compound & space group & system & functional & remark & result & expt. \\
\hline
CsTiCl3 & P6_3/mmc, #194 & - & r²SCAN+U+rVV10 & - & spin polarisation of a current along its best direction 0.0 %; largest altermagnetic splitting 0.00 eV; mean altermagnetic splitting 0.000 eV & - \\
CdI2-type MnO2 & - & - & r2SCAN meta-GGA & - & density 4.37 g/cm³; energy above competing phases 72 meV/atom; cohesive energy 4.91 eV/atom & MnO2 (phase not stated): cohesive energy 1299.1 kJ/mol, or 4.4881 eV per atom (298 K); MnO2 (pyrolusite (β), P42/mnm): density 5.06 g/cm³ (pure material) \\
Cs2Bi4OF12 & F-43m, #216 & - & r²SCAN+rVV10 & - & density 5.99 g/cm³; energy above competing phases 73 meV/atom; cohesive energy 3.92 eV/atom & - \\
CsSnSb & P6_3mc, #186 & - & optB86b-vdW & - & density 5.05 g/cm³; energy above competing phases -31 meV/atom & - \\
BaCd2Sb2 & P-3m1, #164 & - & HSE06 hybrid DFT & - & theoretical least direct gap 0.49 eV & - \\
YMoSbO6 & P2_1, #4 & - & GGA-PBE & - & density 4.23 g/cm³; energy above competing phases 66 meV/atom; cohesive energy 5.82 eV/atom & - \\
Li2Ga & Cmcm & - & r2SCAN meta-GGA & - & volume 15.3 Å³ per atom & volume 15.83 Å³/atom (diffraction) \\
CsAuCl4 & I4/mcm & - & GGA-PBE & - & density 3.42 g/cm³; energy above competing phases 30 meV/atom; cohesive energy 2.57 eV/atom & CsAuCl4 (monoclinic, C2/c): density 4.118 g/cm³ \\
ScHfOs2Ir6 & Amm2, #38 & no spin & r2SCAN meta-GGA & - & shear modulus 151 GPa; Young's modulus 387 GPa & - \\
Ba10N5BrCl4 & R-3m, #166 & - & r²SCAN+rVV10 & - & volume 27.6 Å³ per atom & - \\
Mg3P2Te & P6_322, #182 & - & r²SCANh & - & net magnetic moment 0.00 μB per atom & - \\
Tm3Rh2In4 & P-6, #174 & - & GGA-PBE & - & volume 22.2 Å³ per atom & - \\
GaF3 & R-3c, #167 & - & r²SCAN+U & - & formation energy -2.92 eV per atom & formation enthalpy -1160 kJ/mol (298 K, thermochemical tables) \\
rock salt LiBr & Fm-3m, #225 & - & HSE06 hybrid DFT & - & theoretical least direct gap 6.21 eV; density 3.50 g/cm³; energy above competing phases 27 meV/atom & band gap 7.6 eV, density 3.463 g/cm³ (NaCl type) \\
NbVO3(OH) & P2_1, #4 & - & r²SCAN+rVV10 & - & formation energy -2.41 eV per atom & - \\
MnTi2Br6 & P-31m, #162 & - & r²SCAN+U+rVV10 & - & net magnetic moment 0.00 μB per atom & - \\
MgSnF4 & C2, #5 & - & r²SCAN+rVV10 & - & formation energy -3.11 eV per atom & - \\
VSiF6 & P312 & - & r²SCAN+U & - & formation energy -3.27 eV per atom & - \\
Ba2PbZrO5 & Imm2 & - & HSE06 hybrid DFT & - & theoretical least direct gap 4.22 eV; density 6.50 g/cm³ & - \\
LiNiO2 & C2, #5 & - & r2SCAN meta-GGA & the magnetic order is undecided & net magnetic moment 0.00 μB per atom & - \\
K2PtP2 & Cmcm & - & GGA-PBE & - & density 3.88 g/cm³; energy above competing phases -136 meV/atom; cohesive energy 3.42 eV/atom & - \\
perovskite EuScO3 & - & - & r2SCAN meta-GGA & - & density 6.44 g/cm³; energy above competing phases 5 meV/atom; cohesive energy 6.44 eV/atom & - \\
ScPtIn & P-62m, #189 & - & r2SCAN meta-GGA & - & density 10.12 g/cm³; cohesive energy 5.06 eV/atom; states at Fermi level 0.75 per eV per atom & - \\
RuOF3 & P4_2/mnm, #136 & - & r²SCAN+rVV10 & - & net magnetic moment 0.00 μB per atom & - \\